DFT results

## NaLi4NBr2 [R-3m]
LDA results
calculated band-gap energy: 1.39 eV

## SnGe [R-3m], at 2 GPa
PET-MAD-S 1.6 (machine-learned potential) results
volume: 28.3 A^3/atom

## La2Sc2InN5 [R3m]
r²SCAN+D3(BJ) results
volume: 14.2 A^3/atom

## O1-nickel dioxide, sheared by +3% between the [11-20] and [0001] axes
rVV10 results
remark: doubtful: it relaxed to a cell whose proportions differ from the given one's by over 8%
elastic strain energy: 0.335 meV/atom
shear component of the stress tensor: 0.358 GPa

## Sc2SeS [R-3m]
r²SCAN results
bulk resistivity at room temperature: 47.8 micro-ohm cm

## Sr2SCl2 [R-3m], using the Sr2SBr2 cell parameters
PET-OMAD-S+D3(BJ) (machine-learned potential) results
remark: without LO-TO splitting
highest optical phonon frequency at Γ: 236 cm⁻¹

## LaY2NO2 [P-3m1]
PBEsol results
shear modulus (VRH average): 102.2 GPa
Young's modulus (Voigt–Reuss–Hill average): 251.6 GPa
elastic stiffness c11: 295.5 GPa
elastic stiffness c12: 75.08 GPa
elastic stiffness c13: 105.4 GPa
elastic stiffness c33: 241.2 GPa

## CaLaZn [I4mm]
PBEsol results
orientation-averaged ρλ product: 23.22 10⁻¹⁶ Ω m²
basal-plane ρλ: 16.18 10⁻¹⁶ Ω m²
(ρλ)_c: 179.3 10⁻¹⁶ Ω m²
isotropic Poisson ratio (VRH): 0.231
polycrystalline longitudinal elastic wave velocity vl: 3.608 km s⁻¹
isotropic aggregate VS: 2.135 km s⁻¹

## Ni3IrCo4 [C222]
PET-OMat-S (machine-learned potential) results
shear modulus (VRH average): 97.01 GPa
Young's modulus (Voigt–Reuss–Hill average): 246.1 GPa
maximum zone-centre phonon frequency ω_max of the modelled cell: 259.9 cm⁻¹
ΔE_mix vs. I41/amd IrCo and I41/amd NiCo: 12.72 meV/atom
isotropic Poisson ratio (VRH): 0.268
polycrystalline longitudinal elastic wave velocity vl: 5.278 km s⁻¹

## InSn [P-6m2]
MS2 results
volume: 25.6 A^3/atom

## AgAlSiS4 [I-4]
B1WC results
calculated direct gap Eg,dir: 4.269 eV

## nitrogen (N) [P63/mmc], uniaxially strained by +1.5% along [11-20]
r²SCAN+rVV10 results
calculated band-gap energy: 7.19 eV
measured: N2 (Pa-3): optical gap 8.5 eV (film, 6 K, VUV absorption)

## aluminum monotelluride (AlTe) [Fm-3m], uniaxially strained by +0.75% along [001]
LDA results
volume: 23.8 A^3/atom

## Sc3S2 [R-3m]
rev-vdW-DF2 results
volume: 19.3 A^3/atom

## Ba4SeTe3 [Pmmm], -1.6% (001) biaxial strain
SevenNet-l3i5 (machine-learned potential) results
elastic strain energy: 2.768 meV/atom
average in-plane stress (σxx + σyy)/2 (tensile > 0): -0.676 GPa

## Sn2PtSe5S [Cm]
OFR2 results
remark: doubtful
effective mass of electrons: 0.50 m0